First-principles data

[DFT-r2SCAN] zinc silicon diphosphide in Pna21, orthorhombic, [100] axis strained uniaxially by -1.5%: median of the energy distribution of optical transitions = 4.849 eV, strain energy = 2.100 meV atom⁻¹, uniaxial stress (tension positive) = -2.385 GPa
[MACE-MPA-0 (machine-learned potential)] CrRh4 in I4/m, tetragonal, under biaxial strain of -2% in the (001) plane: strain energy = 14.74 meV atom⁻¹, average of the two in-plane principal stresses (tension taken as positive) = -8.879 GPa
[DFT-PBEsol] Li2ThBi2 in P-3m1, trigonal (remark: doubtful): static dielectric constant = 26.6
[PBE+U] SrLa2FeO5 in I4/mcm, tetragonal: cell volume per atom = 15.4 Å³ per atom
[DFT-r2SCAN] Ti2WSi3C6 in P3m1, trigonal, lattice parameters set to Hf2WSi3C6 values: mean distance to the closest neighbouring atom = 1.973 Å, average distance from the Ti site to its 4 nearest neighbors = 2.067 Å
[DFT-PBEsol] Ba2AgNiSb2 in P-6m2: net spin moment = 0.04 Bohr magnetons per atom
[DFT-HSE06] Nb2VSe4Te2 in P3m1, trigonal: net spin moment = 0.32 Bohr magnetons per atom
[DFT-PBEsol] Sn4GaS8 in F-43m, cubic: average DOS within approximately ±0.4 eV of the Fermi level = 0.452 states/eV per atom, GH = 12.01 GPa, isotropic Young's modulus in the Voigt–Reuss–Hill (VRH) scheme = 33.20 GPa, elastic constant C11 = 56.81 GPa, elastic constant C12 = 42.36 GPa, elastic constant C44 = 16.88 GPa
[PBEsol+SOC] Ir2Ni in Cmcm, orthorhombic: average DOS within approximately ±0.2 eV of the Fermi level = 1.185 states/eV per atom
[PBEsol+SOC] PdNi in Cmcm, orthorhombic, spins antiparallel between neighbouring (001) planes (remark: doubtful: it includes the strain energy of another functional's geometry): total energy minus that of the run with ferromagnetic starting moments = 99.66 meV per Ni atom
[DFT-PBEsol] TiRhCoPb in F-43m (remark: not the ground state): lowest zone-center optical phonon frequency (negative if imaginary) = 146.1 cm^-1
[AM05] α-copper(I) gallium oxide: calculated E_gap = 0.92 eV [lab value: band gap = 2.55 eV (powder, optical absorption)]